First-principles data

r²SCAN gives Zr<sub>4</sub>MgN<sub>6</sub> (P-1, no. 2) a net magnetic moment μ of 0.0 μB per atom.
r2SCAN+U gives CuZn2As2O6 (Pbam) a heat of formation of -1.4 eV atom⁻¹.
r²SCAN gives BiLa<sub>6</sub>O<sub>12</sub> (R-3, no. 148) a net magnetic moment μ of 0.1 μB per atom.
r²SCAN predicts that CsGa3F9 (P6/mmm) has a root-mean-square band velocity at E<sub>F</sub> of 6.97 10⁵ m/s, an intraband plasma frequency for a-axis polarisation of 1.76 eV, an ω<sub>p</sub>,b of 1.76 eV and an ω<sub>p</sub>,c of 3.19 eV.
r2SCAN+U gives NaFePO4 (P21/c) a shear modulus G of 14 GPa and a Young's modulus E of 39 GPa.
GGA-PBEsol gives the (0 1 0) face of Au<sub>2</sub>Ag<sub>8</sub>CaK (Pmmm, no. 47) a γ<sub>surf</sub> of 0.8 J m⁻².
r2SCAN+rVV10 predicts that InI (Fm-3m, no. 225) has an atomic volume of 41 Å³/atom. As measured, InI (Cmcm) has a volume of 37.35 Å³/atom (diffraction).
r2SCAN+rVV10 predicts that Zn<sub>2</sub>HgAg<sub>2</sub> (I4mm, no. 107) has an atomic volume of 17 Å³/atom.
GGA-PBEsol predicts that Y<sub>5</sub>SrP<sub>2</sub>S<sub>4</sub> (P-3m1, no. 164) (wavelength: 633, thickness: 10) has a lowest plasma energy ħω_p over all polarisations of 2.75 eV, a principal plasma energy ratio ħω_p,mid/ħω_p,max of 1, a width of the transparency window above the lowest plasmon of 0.14 eV, a reflectance at 633 nm of 8 %, a localized surface plasmon resonance quality factor −ε<sub>1</sub>/ε<sub>2</sub> at 633 nm of 0.00 and a lightness L* of 46.
r²SCAN predicts that Ti3Po2O10 (Pbcn) has a heat of formation of -2.4 eV atom⁻¹.
r²SCAN predicts that TmHO (P2<sub>1</sub>/c, no. 14) has a largest eigenvalue of κ<sub>lat</sub> (r2SCAN, phonon BTE, T = 300 K) of 29.42 W/mK.
HSE predicts that Ca<sub>6</sub>CBi<sub>2</sub> (Fm-3m, no. 225) has a calculated E<sub>gap</sub> of 0.8 eV.